DFT results

Within GFN1-xTB (tight binding), 24R-silicon carbide is found to have an atomic volume of 11.3 Å3/atom. Experiment gives SiC (R3m) a volume of 10.37 Å³/atom (24-layer polytype, diffraction).